First-principles data

| Compound | Symmetry | Case | measured | Theory | Remark | Result |
|---|---|---|---|---|---|---|
| zinc(II) oxide | - | Cl_O defect, 1 of 18 replaced | undoped ZnO (wurtzite, P63mc): band gap = 3.35 eV (300 K, direct) | PBEsol+D3(BJ) | - | calculated widest gap near the Fermi level 0.991 eV; calculated gap between filled and empty levels 0.000 eV |
| InGaAl2N4 (indium gallium aluminum nitride) | P-42m, #111 | - | - | PBE0@PBE | - | calculated widest gap near the Fermi level 3.767 eV; calculated gap between filled and empty levels 3.767 eV |
| fergusonite YNbO4 | C2/c | Zr substituting for Nb, 1 in 4 | undoped YNbO4 (monoclinic fergusonite, C2/c): band gap = 4.56 eV (powder, 300 K, diffuse reflectance) | DFT (PBEsol) | doubtful: the moment doesn't fit the electron count, so bands are partly filled on this k-mesh | calculated widest gap near the Fermi level 3.503 eV; calculated gap between filled and empty levels 0.000 eV |
| NaO4I | C2/c, #15 | F_O defect, 1 of 16 replaced | - | PBEsol+D3(BJ) | - | calculated widest gap near the Fermi level 1.629 eV; calculated gap between filled and empty levels 0.285 eV |
| scheelite-type barium tungstate | - | Pb_Ba defect, 1 of 4 replaced | - | RPBE | - | calculated widest gap near the Fermi level 4.114 eV; calculated gap between filled and empty levels 4.114 eV |
| GeSi4C5 | I-4 | - | - | rSCAN | - | calculated widest gap near the Fermi level 1.853 eV; calculated gap between filled and empty levels 1.853 eV |
| GaAl3N4 (gallium aluminum nitride) | Pm, #6 | Mg_Al defect (site 1 of 3), 1 of 12 replaced | Al0.75Ga0.25N (alloy, wurtzite, P63mc): band gap = 5.25 eV (film, 300 K, deep-UV photoluminescence) | DFT-LDA | - | calculated widest gap near the Fermi level 3.472 eV; calculated gap between filled and empty levels 0.000 eV |
| Ge2PBr | - | neutral P_Br defect in a sheet, biaxial strain ε_∥ = +2%, cell size 32 atoms | - | PW91 | - | calculated widest gap near the Fermi level 0.649 eV; calculated gap between filled and empty levels 0.649 eV |
| NaScZn4N4 | P2/m | - | - | HSEsol | - | calculated widest gap near the Fermi level 2.054 eV; calculated gap between filled and empty levels 2.054 eV |
| HfZrTi2O8 | P2 | neutral H interstitial, 36-atom cell | - | r2SCAN meta-GGA | - | calculated widest gap near the Fermi level 3.343 eV; calculated gap between filled and empty levels 0.000 eV |
| Ga3AlP2As2 | R3m, #160 | - | - | MS2 | - | calculated widest gap near the Fermi level 1.450 eV; calculated gap between filled and empty levels 1.450 eV |
| W3MoO12 | P4mm | N substituting for O (site 5 of 6), 8.33% N | - | HSE03 | - | calculated widest gap near the Fermi level 0.584 eV; calculated gap between filled and empty levels 0.000 eV; net spin moment of the cell 1 μB; largest spin moment on one atom 0.452 μB |